First-principles data

tetragonal Gd$_{2}$O$_{2}$Te (space group I4/mmm); MACE-MPA-0 (machine-learned potential); V/N: 20.0 Å3/atom; vs experiment: volume 19.67 Å³/atom (diffraction)
tetragonal HfAlC$_{2}$ (space group P4/mmm), neutral V$_\text{Hf}$ center, 32-atom cell; r²SCAN; N(E) within ~0.4 eV of E$_{F}$: 0.512 states/eV per atom
stishovite (SiO$_{2}$), As$_\text{Si}$ center, 1 in 8; HSE03 (remark: doubtful: a missing or small moment may come from starting with too little spin, or none); computed largest E$_{g}$ near the Fermi energy: 3.103 eV; computed ε(lowest unoccupied) − ε(highest occupied): 0.000 eV; cell spin magnetic moment: 0.000 Bohr magnetons; maximum site-projected spin moment: 0.000 Bohr magnetons; vs experiment: undoped SiO2 (P42/mnm): optical gap 8.75 eV (single crystal, 290 K, optical absorption threshold)
orthorhombic AgAlO$_{2}$ (space group Pna2$_{1}$), Nb$_\text{Ag}$ center, 1 in 8; PBEsol; cell spin magnetic moment: 2 Bohr magnetons; maximum site-projected spin moment: 0.970 Bohr magnetons
orthorhombic GeSSe (space group Pmm2), 2D form, 2 layers; HSE06+D3 (remark: doubtful); ionisation energy: 4.80 eV
monoclinic ordered In$_{0.125}$Al$_{0.875}$N (space group Cm), neutral In$_\text{i}$ center, 32-atom cell, from the pure elements; PET-OMat-S (machine-learned potential); formation energy E$_{f}$: 10.59 eV
Sc2Ag2SnS6 (space group C2/m); HSEsol; computed direct band gap: 1.697 eV; harmonic mean of the directional hole effective masses: 0.663 m₀
orthorhombic Ba$_{7}$ZrCa$_{4}$Au$_{4}$ (space group Imm2), far pair; HSE06; N(E) within ~0.4 eV of E$_{F}$: 0.820 states/eV per atom
(1 1 0)-oriented L21 TiFe$_{2}$Ga surface, 8.1 Å film; PBEsol (remark: doubtful); vacuum work function: 4.60 eV
(1 0 0)-oriented orthorhombic MgH$_{2}$OCl$_{2}$ surface (space group Pnma), 4.4 Å film; PBEsol; computed energy gap: 4.84 eV
RuNi2Cu (space group R3m), (11-20) surface, 3.8 Å film; r²SCAN (remark: doubtful); magnetic moment per atom: 0.79 Bohr magnetons per atom
monoclinic CoNiCu$_{5}$ (space group C2/c); HISS; computed energy gap: 0.00 eV
orthorhombic PdPt$_{3}$Ge$_{2}$ (space group Pmc2$_{1}$), neutral Pd$_\text{Ge}$ center (next to 4 Pd and 5 Pt), 24-atom cell; MS0; N(E) within ~0.4 eV of E$_{F}$: 0.441 states/eV per atom
M'-YTaO4 (space group P2/c), Nb substituting for Y, 1 in 4; LDA; cell spin magnetic moment: 2 Bohr magnetons; maximum site-projected spin moment: 1.335 Bohr magnetons
monoclinic Ru$_{5}$Pt$_{7}$ (space group Cm); BEEF-vdW; N(E) within ~0.4 eV of E$_{F}$: 1.084 states/eV per atom
D03 Fe$_{3}$Ga, Sn$_\text{Ga}$ center, 25% Sn; PBEsol; N(E) within ~0.4 eV of E$_{F}$: 0.939 states/eV per atom; spin polarisation near the Fermi level: -27.61 %; cell spin magnetic moment: 23.58 Bohr magnetons; maximum site-projected spin moment: 2.504 Bohr magnetons